crystal, symmetry, case, functional, remark, result, expt.
beta-Sn, I41/amd, -, r²SCAN, -, lattice constant a 5.875 Å; unit-cell edge length c 3.195 Å; ρ_calc 7.151 g/cm^3; average nearest-neighbour interatomic distance 3.044 Å; shortest center-to-vertex distance in the Sn coordination polyhedron 3.044 Å; maximum first-shell Sn–neighbour separation r_max 3.195 Å, "a = 5.83, c = 3.18 Å (tetragonal, 298 K), density = 7.29 g/cm³ (white tin, 288 K)"
NbW₂MoB₄, "Amm2, #38", -, r²SCAN, -, lattice constant a 6.203 Å; cell length b 3.190 Å; unit-cell edge length c 8.546 Å; ρ_calc 11.78 g/cm^3; average nearest-neighbour interatomic distance 2.092 Å, -
Sn₄AsI₅, "C2/m, #12", -, HSE06, -, lattice constant a 19.79 Å; cell length b 4.445 Å; unit-cell edge length c 8.959 Å; ρ_calc 5.116 g/cm^3; average nearest-neighbour interatomic distance 3.065 Å; conventional-cell β 102.7 degrees, -
ThTlInF₆, "P-6, #174", -, r²SCAN, -, lattice constant a 6.853 Å; unit-cell edge length c 3.842 Å; ρ_calc 7.068 g/cm^3; average nearest-neighbour interatomic distance 2.441 Å; shortest center-to-vertex distance in the In coordination polyhedron 2.718 Å; maximum first-shell In–neighbour separation r_max 3.017 Å, -
tungsten dinitride, "P-6m2, #187", -, r²SCAN, -, lattice constant a 2.910 Å; unit-cell edge length c 3.893 Å; ρ_calc 12.32 g/cm^3; average nearest-neighbour interatomic distance 1.640 Å; W–neighbour distance averaged over the 6 closest atoms 2.087 Å, WN2 (hexagonal): density = 7700 kg/m³
ordered Ga₀.₅Al₀.₅P, "P-4m2, #115", "(110) biaxial strain, ε = -0.8%", r²SCAN, -, lattice constant a 3.863 Å; unit-cell edge length c 10.82 Å; ρ_calc 3.263 g/cm^3; average nearest-neighbour interatomic distance 2.357 Å; shortest center-to-vertex distance in the Ga coordination polyhedron 2.355 Å; maximum first-shell Ga–neighbour separation r_max 2.359 Å, -
H₂I₃, "Fdd2, #43", -, rVV10, "doubtful: the k-mesh, or the interpolation on it, may be too coarse", lattice constant a 3.074 Å; average nearest-neighbour interatomic distance 2.145 Å, -
SrAgO₂, "C2/m, #12", uniaxially strained by +2.4% along [001], r²SCAN, -, lattice constant a 7.153 Å; cell length b 9.489 Å; unit-cell edge length c 3.673 Å; ρ_calc 6.062 g/cm^3; average nearest-neighbour interatomic distance 2.173 Å; shortest center-to-vertex distance in the Ag coordination polyhedron 2.054 Å, -
In₂Al₃As₂Sb₃, "R3m, #160", "(0001) biaxial strain, ε = -1.5%", HSE06, -, lattice constant a 4.281 Å; unit-cell edge length c 53.56 Å; ρ_calc 4.838 g/cm^3; average nearest-neighbour interatomic distance 2.601 Å; shortest center-to-vertex distance in the In coordination polyhedron 2.631 Å; maximum first-shell In–neighbour separation r_max 2.828 Å, -
NaMoTl₂F₆, "Fm-3m, #225", "(111) biaxial strain, ε = -1%", HSE06, -, lattice constant a 8.684 Å; ρ_calc 6.510 g/cm^3; average nearest-neighbour interatomic distance 2.275 Å; shortest center-to-vertex distance in the Na coordination polyhedron 2.291 Å; maximum first-shell Na–neighbour separation r_max 2.291 Å; strain perpendicular to the (111) plane 1.014 %, "unstrained NaMoTl2F6 (Fm-3m): a = 8.64 Å (powder, X-ray diffraction); unstrained NaMoTl2F6 (elpasolite, Fm-3m): density = 6.45 g/cm³ (powder)"
cadmium diarsenide, "I4₁22, #98", -, r²SCAN, -, lattice constant a 8.051 Å; unit-cell edge length c 4.712 Å; ρ_calc 5.704 g/cm^3; average nearest-neighbour interatomic distance 2.537 Å; Cd–neighbour distance averaged over the 4 closest atoms 2.724 Å, "a = 7.95, c = 4.67 Å (powder, X-ray diffraction), density = 5.64 g/cm³ (tetragonal)"
zinc telluride, "F-43m, #216", P = 6 GPa, r²SCAN, -, lattice constant a 5.920 Å; ρ_calc 6.179 g/cm^3; average nearest-neighbour interatomic distance 2.563 Å; shortest center-to-vertex distance in the Zn coordination polyhedron 2.563 Å; maximum first-shell Zn–neighbour separation r_max 2.563 Å; relative volume change -9.228 %, "ZnTe (F-43m) at ambient pressure: a = 6.1 Å (bulk), density = 5.636 g/cm³ (300 K)"